## K2SrC2O6 (R-3m, rhombohedral)
PBEsol results
density: 2.921 g/cm³
mean distance to the nearest neighbour: 1.685 Å
lattice constant a: 5.442 Å
lattice constant c: 19.00 Å
mean distance from the Sr site to its 6 nearest neighbours: 2.453 Å

## In4Te2SeS (P3m1)
vdW-DF-cx results
remark: doubtful: the gap is so narrow that the bands may be crossed or inverted
calculated band gap: 0.11 eV

## iron trigallide (FeGa3) (P4_2/mnm, tetragonal)
vdW-DF-cx results
hole mass (harmonic mean over directions): 1.270 m_e

## RbMgInP2 (P-4m2, tetragonal)
PBE results
hole mass (harmonic mean over directions): 0.795 m_e

## Cu2InGaO4 (P2/m, monoclinic), on the lattice of Cu2InAlO4
PBE results
calculated smallest direct gap: 0.785 eV

## H12CuSnN2O6 (P-1), +3% biaxial strain in the (100) plane
r²SCAN+D3(BJ) results
net magnetic moment: 0.05 μB/atom

## ScCu3In2O6 (C2/m, monoclinic)
PBEsol results
shortest distance from O to its first shell of neighbours: 1.821 Å
longest distance from O to its first shell of neighbours: 1.821 Å

## CaPbSn2O6 (P4/mmm, tetragonal)
MACE-MPA-0 (machine-learned potential) results
remark: without LO-TO splitting
highest zone-center phonon frequency: 752 cm-1

## Hf3Mo3Sn2 (R32, rhombohedral), -1.2% biaxial strain in the (11-20) plane
SevenNet-l3i5 (machine-learned potential) results
volume: 18.7 Å³/atom

## Ag3Sb (P-6m2, hexagonal), -2% biaxial strain in the (0001) plane
vdW-DF2 results
energy relative to the unstrained cell: 3.189 meV/atom
mean in-plane stress, positive in tension: -1.277 GPa

## Mg3SeTe2 (P3m1)
r²SCAN+D4 results
calculated band gap: 2.54 eV

## Sr2HfTiO6 (I4/m, tetragonal)
r²SCAN results
remark: doubtful
hole mass (harmonic mean over directions): 1.949 m_e

## Cs2WTlF6 (Fm-3m, cubic)
PBEsol results
density of states within about 0.2 eV of the Fermi level: 1.612 states/eV per atom

## CdCl2-type CoCl2 (R-3m), +1.6% uniaxial strain along [11-20], other dimensions held
vdW-DF-C09 results
remark: without LO-TO splitting
highest zone-center phonon frequency: 267 cm-1

## lithium osmate (LiOsO3) (R-3c, rhombohedral)
r²SCAN results
density of states within about 0.2 eV of the Fermi level: 0.529 states/eV per atom

## SnMoS4 (P-6m2, hexagonal)
PBEsol results
remark: doubtful: it includes the strain energy of another functional's geometry
formation energy: -0.47 eV/atom

## Al8Te2Se5S (Pm)
HSE06 results
calculated smallest direct gap: 1.657 eV

## lead metastannate (PbSnO3) (Amm2, orthorhombic)
HSE06 results
calculated smallest direct gap: 3.608 eV
measured: PbSnO3 (Fd-3m): band gap 2.8 eV (powder, UV-vis diffuse reflectance)

## zirconium silicate (ZrSiO4) (C2, monoclinic)
PBE results
remark: doubtful
hole mass (harmonic mean over directions): 2.288 m_e

## BiSb3Te6, two-dimensional structure, +0.5% biaxial strain in its plane
PBEsol+D3(BJ) results
electron affinity: 4.40 eV

## PtPdGa2 (P4/mmm, tetragonal)
PBEsol results
formation energy: -0.58 eV/atom

## gallium antimonide-I, +1.6% uniaxial strain along [001]
PBE+D3 results
remark: without LO-TO splitting
highest zone-center phonon frequency: 214 cm-1
measured: GaSb (F-43m): highest zone-centre phonon 226 cm⁻¹ (by Raman scattering, on a bulk sample)

## In2YAlN4 (Fmm2, orthorhombic)
r²SCAN results
volume: 14.6 Å³/atom

## LiMg2Mn3O8 (R3m, rhombohedral), -2.4% biaxial strain in the (0001) plane
PBEsol results
net magnetic moment: 0.57 μB/atom